Calculated properties

r2SCAN gives hexagonal nickel nitride (Ni3N) (space group P-6m2, no. 187) an average DOS within approximately ±0.2 eV of the Fermi level of 0.617 states/eV per atom, a Fermi velocity averaged over the Fermi surface of 2.846 10⁵ m/s, a near-EF spin polarization of -46.94 %, a Hill shear modulus of 85.86 GPa, an isotropic Young's modulus in the Voigt–Reuss–Hill (VRH) scheme of 226.6 GPa and a C11 of 346.8 GPa.
rSCAN predicts that tetragonal NbPt intermetallic (space group P4/nmm, no. 129) has an average DOS within approximately ±0.2 eV of the Fermi level of 0.611 states/eV per atom and a Fermi velocity averaged over the Fermi surface of 4.943 10⁵ m/s.
r2SCAN gives AgHgPSe4 (space group Pc) a theoretical density of 6.102 g cm⁻³, a mean nearest-neighbor separation of 2.351 Å, a lattice parameter a of 6.578 Å, a lattice constant b of 6.748 Å, a lattice parameter c of 10.28 Å and an angle β between the conventional lattice vectors a and c of 128.6 °.
DD-r2SCANH gives MgCd3O4 (space group P-43m) a computed minimum direct energy gap of 2.436 eV.
SevenNet-0+D3(BJ) (machine-learned potential) predicts that RbK4CuSb2 (space group R-3m) has a mean atomic volume of 34 A^3/atom.
PBEsol gives monoclinic Ca1 K1 O4 Rb1 Sn1 (space group P2/m, no. 10) (+3% equibiaxial strain in (001)) a mean atomic volume of 16 A^3/atom.
LDA gives monoclinic indium gallium aluminum antimonide (InGa2AlSb4) (space group C2/m, no. 12) an average DOS within approximately ±0.2 eV of the Fermi level of 0.498 states/eV per atom.
r2SCAN gives tetragonal TiTa2Mo5 intermetallic (space group I4/mmm, no. 139) a mean atomic volume of 16 A^3/atom.
r2SCAN+rVV10 predicts that cubic NbNi2 intermetallic (space group Fd-3m, no. 227) has an average DOS within approximately ±0.2 eV of the Fermi level of 1.657 states/eV per atom.
r2SCAN gives TiRu4 (space group I4/m) an average DOS within approximately ±0.2 eV of the Fermi level of 1.112 states/eV per atom, a directionally averaged bare plasma frequency of 5.271 eV, an intraband plasma energy for polarisation parallel to the basal plane of 5.012 eV, an unscreened plasma frequency along c of 5.755 eV, a direction-averaged resistivity scaling figure of merit (ρ0λ) of 6.918 10⁻¹⁶ Ω m² and an in-plane ρλ product of 7.672 10⁻¹⁶ Ω m².
GW (G0W0@PBEsol) gives rhombohedral Bi1 Ca1 O6 Sb1 Sr1 (space group R3, no. 146) a computed energy gap of 3.7 eV.
optPBE-vdW predicts that monoclinic Cd1 Mg1 S1 Te3 Zn2 (space group Cm, no. 8) has an orientationally averaged effective hole mass (harmonic average) of 0.225 m_e and a ΔE_mix vs. Cm MgCdZn2S4 and Cm MgCdZn2Te4 of 40.85 meV per atom.
r2SCAN predicts that orthorhombic Ge1 Li2 Se2 Te1 (space group Imm2, no. 44) (+1.5% equibiaxial strain in (001)) has a maximum first-shell Te–neighbour separation r_max of 2.873 Å and a perpendicular strain ε⊥ along the (001) normal of -1.774 %.
PBEsol predicts that WO3 (space group P4/nmm) (-1.2% biaxial strain in the (100) plane) has a highest zone-center phonon frequency of the computed cell of 1043 cm^-1, an energy relative to the unstrained structure of 3.225 meV per atom and a mean in-plane normal stress in the tension-positive convention of -3.171 GPa.
r2SCAN gives rhombohedral Al1 In1 P1 Sb1 (space group R3m, no. 160) (-1.2% axial strain in the [1-100] direction) a lowest ω_opt(Γ) (< 0 if imaginary) of 32.50 cm^-1.
PBEsol gives cubic LiTiCu4 intermetallic (space group F-43m, no. 216) a mean atomic volume of 13 A^3/atom.
LDA gives Mg4SSe2Te (space group Pmm2) a Debye temperature (elastic) of 239.7 K.
PBEsol gives rhombohedral Hg1 Mg6 S6 Se1 (space group R3m, no. 160) an E_form of -1.2 eV/atom.
PBEsol gives tetragonal TaSn intermetallic (space group I4/mmm, no. 139) (fixed VSn cell) an in-plane ρλ product of 7.828 10⁻¹⁶ Ω m² and a product of resistivity and electron mean free path along the c direction of 21.29 10⁻¹⁶ Ω m².
GFN1-xTB (tight binding) gives tetragonal As4 Ga5 Sb1 (space group I-4m2, no. 119) (fixed In5As4Sb cell) (remark: without LO-TO splitting) a maximum zone-center phonon frequency (no LO-TO splitting) of 192 cm^-1.
rev-vdW-DF2 predicts that rhombohedral BN (+2% axial strain in the [11-20] direction) has a mean atomic volume of 9 A^3/atom. When unstrained BN (F-43m) is measured, the volume is 5.91 Å³/atom (diffraction).
GAM gives orthorhombic rubidium silver chloride (RbAg2Cl3) (space group Immm, no. 71) a me* of 0.39 m_e.
PBEsol gives monoclinic scandium lutetium aluminum oxide (ScLu2AlO6) (space group C2/m, no. 12) (remark: without LO-TO splitting) a maximum zone-center phonon frequency (no LO-TO splitting) of 722 cm^-1.
HSE06 predicts that CuNbO3 (space group C2/m) (+0.8% biaxial strain in the (001) plane) has a computed minimum direct energy gap of 2.209 eV. As measured, unstrained CuNbO3 (C2/m) has a smallest direct gap of 2.09 eV (powder, diffuse reflectance).